Computed values

Compound & Symmetry & Case & Theory & Remark & Result & lab value \\
\hline
CuPdNiSn & F-43m & - & DFT-LDA & - & calculated E$_{gap}$ 0.00 eV & - \\
WFePtNi & P4mm & - & PET-OMat-S (machine-learned potential) & - & formation energy per atom -0.07 eV/atom & - \\
SmNiGe$_3$ & Cmmm & - & GGA-PBE & - & formation energy per atom -0.60 eV/atom & - \\
Sr2CaTa3O9 & Cmmm & - & MACE-MPA-0 (machine-learned potential) & - & formation energy per atom -2.98 eV/atom & - \\
PbGe$_3$ & P3m1 & - & DFT-LDA & without LO-TO splitting & top zone-centre optical mode 253 cm-1 & - \\
novgorodovaite (CaCH$_2$O$_3$Cl) & - & (001)-plane biaxial strain: +2% & DFT-LDA & - & calculated E$_g$ (direct) 3.682 eV & - \\
Hf$_2$Cd & I4/mmm & - & GGA-PBE & - & DOS near E$_F$ (about ±0.2 eV) 0.644 states/eV per atom; mean Fermi speed 3.479 10⁵ m/s; ω$_p$ (basal plane) 3.785 eV; ρ$_{0λ}$ averaged over transport directions 16.73 10⁻¹⁶ Ω m²; basal-plane resistivity scaling figure of merit (ρ$_{0λ}$) 14.68 10⁻¹⁶ Ω m²; product of resistivity and electron mean free path along the c direction 23.22 10⁻¹⁶ Ω m² & - \\
WAl$_3$N$_4$ & P-6m2 & constrained to the WMo$_3$N$_4$ lattice & GGA-PBE & - & DOS near E$_F$ (about ±0.2 eV) 0.402 states/eV per atom & - \\
thortveitite-type Mg2As2O7 & C2/m & - & GW (G0W0@PBE) & - & calculated E$_g$ (direct) 5.803 eV & - \\
Ti$_3$Mo$_3$Al$_2$C$_4$ & P3m1 & - & GGA-PBE & - & formation energy per atom -0.51 eV/atom & - \\
bcc Au & - & - & GGA-PBE & - & volume 18.0 Å³ per atom & Au (Fm-3m): volume = 16.96 Å³/atom (diffraction) \\
NaBiSeTe & R3m & - & PET-MAD-S 1.6 (machine-learned potential) & - & volume 30.0 Å³ per atom & - \\
CdHgSSe & R3m & pressure: 4 GPa & Stillinger-Weber (force field) & - & volume 24.8 Å³ per atom & - \\
SnWO5 & I4mm & - & GGA-PBEsol & - & volume 19.0 Å³ per atom & - \\
ordered Zr$_{0.5}$Ti$_{0.5}$N & R-3m & (0001)-plane biaxial strain: -1% & GGA-PBEsol & - & out-of-plane strain normal to (0001) 0.842 % & - \\
β-pyrochlore CsOs$_2$O$_6$ & - & (001)-plane biaxial strain: -1.5% & GGA-PBEsol & - & DOS near E$_F$ (about ±0.4 eV) 0.580 states/eV per atom; strain energy E$_s$ 5.771 meV/atom; average in-plane stress (tensile positive) -4.177 GPa & - \\